With HSE03, we obtain for Pb2ZrNbO6 [R3m] a volume of 14.0 Å³/atom. With hybrid DFT (HSE06), we obtain for B1 gallium nitride a volume of 9.3 Å³/atom. Experimentally, GaN (P63mc) has a volume of 11.52 Å³/atom (diffraction).